Simulation summary

According to r²SCAN, rubidium bismuth telluride (RbBiTe₂) in R3̄m has a cell volume per atom of 39.2 Å³ per atom.
At the r2SCAN+U level, cadmium chromium oxide (CdCr₂O₇) in Pnnm (non-spin-polarized) shows a cell volume per atom of 19.7 Å³ per atom.
According to r2SCAN+U, lithium nickel iron oxide (LiNi₂FeO₄) in Imma has a cell volume per atom of 9.0 Å³ per atom.
At the r2SCAN+rVV10 level, cesium hexachloroiridate(IV) (Cs₂IrCl₆) in I4/mmm shows a cell volume per atom of 28.8 Å³ per atom.
According to HSEsol, NaBaInAs2 in I-4m2 has a cell volume per atom of 26.2 Å³ per atom.
According to optB86b-vdW, yttrium oxybromide (YOBr) in P4/nmm has a cell volume per atom of 20.5 Å³ per atom.
According to HSE06, LiAlSiO₄ in Pc has a cell volume per atom of 11.6 Å³ per atom. In the lab, LiAlSiO4 (Pna21) shows a volume of 11.54 Å³/atom (diffraction).
At the optB86b-vdW level, thallium silver sulfide (TlAgS) in C2/m shows a cell volume per atom of 25.1 Å³ per atom.
At the r2SCAN+rVV10 level, LiMnBi in P4/nmm shows a cell volume per atom of 21.8 Å³ per atom.
At the r²SCAN level, BaCa2Bi2 in P-3m1 shows a cell volume per atom of 40.8 Å³ per atom.
According to r²SCAN, barium magnesium silicide (BaMgSi) in Cmc2₁ has a cell volume per atom of 28.6 Å³ per atom. Experiment gives BaMgSi (P4/nmm) a volume of 27.88 Å³/atom (diffraction).
At the r2SCAN+U level, molybdenum technetium fluoride (MoTcF₆) in P4/mmm shows a cell volume per atom of 16.9 Å³ per atom.
At the r²SCAN level, lead magnesium iridium oxide (Pb₂MgIrO₆) in C2/m shows a cell volume per atom of 12.5 Å³ per atom.
At the r²SCAN level, ScV2B6 in R-3m shows a cell volume per atom of 8.4 Å³ per atom.
At the r2SCAN+rVV10 level, Tl₅O₂I in P2₁/m shows a cell volume per atom of 26.5 Å³ per atom.
At the r²SCAN level, lutetium hafnium niobium oxide (LuHfNbO₆) in P312 shows a cell volume per atom of 12.2 Å³ per atom.